DFT results

[DFT-PBEsol] monoclinic Cu2GeSe3 (space group Cc), +1% uniaxial strain along [100]: lattice constant a = 6.825 Å, lattice constant b = 11.72 Å, lattice constant c = 6.814 Å, density = 5.657 g/cm³, mean distance to the nearest neighbour = 2.379 Å, shortest distance from Se to its first shell of neighbours = 2.373 Å; vs lab value: Cu2GeSe3 (Cc): a = 6.77, b = 11.862, c = 6.771 Å (single crystal, 293 K, single-crystal X-ray diffraction, on the paper's own axes); unstrained Cu2GeSe3 (tetragonal): density = 5.57 g/cm³ (experimental, not X-ray)